| compound | space group | system | expt. | method | remark | result |
|---|---|---|---|---|---|---|
| tetragonal CrFe2ScN (chromium iron scandium nitride) | P4/mmm, tetragonal | - | - | PET-OMat-S (machine-learned potential) | - | formation energy from the elements -0.2 eV per atom |
| rhombohedral Ge2O3 | R-3, rhombohedral | - | - | r2SCAN meta-GGA | - | calculated band-gap energy 3.2 eV |
| rhombohedral intermetallic Mg2NiCu3 | R-3m, rhombohedral | on the lattice of Mg2IrCu3 | - | r2SCAN meta-GGA | - | room-temperature resistivity 8 μΩ cm |
| rhombohedral NaYSSe | R3m, rhombohedral | - | - | DFT (PBEsol) | - | effective mass of electrons 0.51 m_0 |
| rhombohedral Rb4MgP2 (rubidium magnesium phosphide) | R-3m, rhombohedral | - | - | r2SCAN+SOC | - | effective mass of electrons 0.25 m_0 |
| 2H-Au | - | +0.5% uniaxial strain along [11-20] | - | HSE06 hybrid DFT | doubtful: the k-mesh, or the interpolation on it, may be too coarse | lowest Γ-point phonon frequency excluding acoustic modes (imaginary reported as negative) 42.14 cm^-1 |
| cubic Na3TeF | Pm-3m, cubic | -1.6% biaxial strain in the (001) plane | - | DFT (PBEsol) | without LO-TO splitting | top zone-centre optical mode 279 cm^-1 |
| tetragonal Ca2SeH2 | I4/mmm, tetragonal | - | - | PET-OMAD-S (machine-learned potential) | - | formation energy from the elements -1.2 eV per atom |
| SrCa3S4 | P4/mmm | - | - | LMBJ | doubtful | effective mass of electrons 0.51 m_0 |
| rhombohedral KNa2Au3P2 (potassium sodium gold phosphide) | R-3m, rhombohedral | +3% shear strain between [1-100] and [0001] | - | HSE06 hybrid DFT | - | ⟨dNN⟩ 2.667 angstrom; shortest K–neighbor distance in the first coordination shell 3.523 angstrom; largest K–ligand distance in the first coordination shell 3.753 angstrom |
| Rh4Co | C2/m | - | - | v2-sregTM | - | average DOS within approximately ±0.4 eV of the Fermi level 1.301 states/eV per atom; spin polarization near the Fermi level -8.59 %; maximum local spin moment 1.828 Bohr magnetons |
| tetragonal intermetallic Ti3FeRh2 | P4/mmm, tetragonal | - | - | HSE03 | doubtful | average DOS within approximately ±0.2 eV of the Fermi level 0.529 states/eV per atom |
| orthorhombic ordered Mg0.25Hg0.75S0.25Te0.75 | Amm2, orthorhombic | - | - | WC | doubtful: it includes the strain energy of another functional's geometry | formation energy from the elements -0.3 eV per atom |
| high-pressure clinoenstatite (MgSiO3) | C2/c, monoclinic | -1.5% biaxial strain in the (001) plane | unstrained MgSiO3 (R-3): highest zone-centre phonon 802 cm⁻¹ (powder, 293 K, Raman spectroscopy) | r2SCAN meta-GGA | without LO-TO splitting | top zone-centre optical mode 1087 cm^-1 |
| rhombohedral Cd7S4Se3 | R3m, rhombohedral | - | - | PET-OMat-S (machine-learned potential) | - | cell volume per atom 28 Å3/atom |
| IrCoSi2 | Pmn21 | - | - | SCAN | - | calculated band-gap energy 0.0 eV |
| MgBePH | P3m1 | - | - | DFT (PBEsol) | - | elastic constant C44 42.69 GPa; ν_VRH 0.234; isotropic aggregate VP 7.686 km/s; aggregate shear-wave velocity VS 4.529 km/s; Debye temperature (elastic) 656.8 K |
| orthorhombic ordered Si0.5Ge0.5 | Fmmm, orthorhombic | -1.5% biaxial strain in the (001) plane | - | r2SCAN meta-GGA | - | largest Si–ligand distance in the first coordination shell 2.416 angstrom; out-of-plane strain ε⊥ for the (001) orientation 1.092 % |
| rhombohedral ordered PbCdS1.5Te0.5 | R3m, rhombohedral | - | - | revTPSS | - | effective mass of electrons 0.73 m_0 |
| TaNbAsP | Pmm2 | -1% biaxial strain in the (001) plane | - | SevenNet-l3i5 (machine-learned potential) | - | strain energy per atom 3.267 meV atom⁻¹; mean in-plane stress σ∥ (positive = tensile) -3.070 GPa |
| rock-salt SnSe | - | - | volume 27.27 Å³/atom (diffraction) | r2SCAN meta-GGA | doubtful: the cell's symmetry or starting geometry may have kept it from a lower structure | cell volume per atom 27 Å3/atom |
| cubic TaC | - | - | plasma energy 7.9 eV (fit to optical phase data) | optB86b-vdW | - | average DOS within approximately ±0.2 eV of the Fermi level 0.316 states/eV per atom; Fermi velocity averaged over the Fermi surface 9.455 10⁵ m/s; intraband plasma frequency ωp (isotropic average) 8.198 eV; product of resistivity and electron mean free path, averaged over directions 7.017 10⁻¹⁶ Ω m² |
| hexagonal Pt2Ge (platinum germanide) | P6_3/mmc, hexagonal | - | - | HSE12+SOC | - | cell volume per atom 15 Å3/atom |
| hexagonal TiS (titanium sulfide) | P-6m2, hexagonal | - | - | GFN1-xTB (tight binding) | - | lowest Γ-point phonon frequency excluding acoustic modes (imaginary reported as negative) 240.4 cm^-1 |